trigonal C$_6$Nb$_2$Si$_3$W [P3m1, #156] by DFT-PBEsol => reflectance at 589 nm 31.60 %, refractive index at 589 nm 2.955, extinction coefficient at 589 nm 1.280, refractive index at 193 nm 2.480, extinction coefficient at 193 nm 2.213
tetragonal B$_2$Mo$_3$ [P4/mbm, #127] by mBEEF => density of states within about 0.2 eV of the Fermi level 0.464 states/eV per atom
orthorhombic CSe$_2$ [Pbcn, #60], at p = 6 GPa by DFT (LDA) => hole mass (harmonic mean over directions) 0.327 m_e
cubic perovskite BaNbO$_3$ [Pm$\bar{3}$m, #221] by DFT-PBEsol => density of states within about 0.2 eV of the Fermi level 0.241 states/eV per atom
hexagonal Co$_2$Sn$_3$ [P6$_3$/mmc, #194] by PET-OMat-S (machine-learned potential) => elastic constant C44 62.68 GPa, Poisson's ratio (Hill average) 0.324, longitudinal speed of sound in a polycrystal 4.200 km/s, transverse speed of sound in a polycrystal 2.143 km/s, elastic Debye temperature 268.5 K
rhombohedral Ga$_3$N$_2$P [R3, #146] by DFT-r2SCAN => calculated band gap 0.5 eV
triclinic F$_2$H$_3$NOSSi [P$\bar{1}$, #2], at p = 0.5 GPa by HISS+SOC => calculated smallest direct gap 8.140 eV
trigonal NbPt$_4$Se$_8$Te$_2$ [P3m1, #156], at p = 2 GPa by r2SCAN+rVV10 => density of states within about 0.4 eV of the Fermi level 0.334 states/eV per atom
Fe2NiB2 [P4/mbm] by DFT-r2SCAN => density of states within about 0.2 eV of the Fermi level 0.479 states/eV per atom, spin polarisation near the Fermi level -28.82 %, largest spin moment on one atom 2.339 μB
rhombohedral H$_{12}$O$_9$TeZn [R3, #146] by DFT-PBEsol => static permittivity 7
C4H12Cl2CoN20 [P4nc], at 4 GPa by DFT-PBEsol => volume 9 Å³ per atom [measured: C4H12Cl2CoN20 (P4nc) at ambient pressure: volume 10.23 Å³/atom (153 K, diffraction)]
rhombohedral Br$_6$KMo [R$\bar{3}$m, #166], lattice parameters set to RbMoBr$_6$ values by DFT-r2SCAN => largest spin moment on one atom 0.956 μB